DFT results

[PBE0+SOC] BiGaF6 [R-3, No. 148]: volume per atom = 16.4 Å³/atom
[MACE-MPA-0 (machine-learned potential)] Mg2Y3Li [P4/mmm, No. 123]: softest optical mode frequency at q = 0 (negative if unstable) = 68.57 1/cm
[r²SCAN-L] VSe [P6_3/mmc, No. 194], +2% strain applied along the [0001] axis (remark: not the ground state): volume per atom = 19.1 Å³/atom; vs measured: unstrained VSe (P63/mmc): volume 16.59 Å³/atom (diffraction)
[HSE03] MnIn2 [P4/mmm, No. 123]: net magnetization = 1.30 μB/atom
[SevenNet-0 (machine-learned potential)] Ag3AlIn2Te6 [C2] (remark: without LO-TO splitting): ω_max(Γ) = 283 1/cm
[PET-OMat-S (machine-learned potential)] Ta2GeB [P63/mmc]: volume per atom = 14.9 Å³/atom
[DFT-PBEsol] As2Te2Se [P2_1/m, No. 11]: volume per atom = 27.2 Å³/atom
[PBEsol+SOC] ordered Sn0.125Ge0.125Si0.75 [Pm, No. 6], under +1.5% shear between [100] and [001]: calculated electronic band gap = 0.00 eV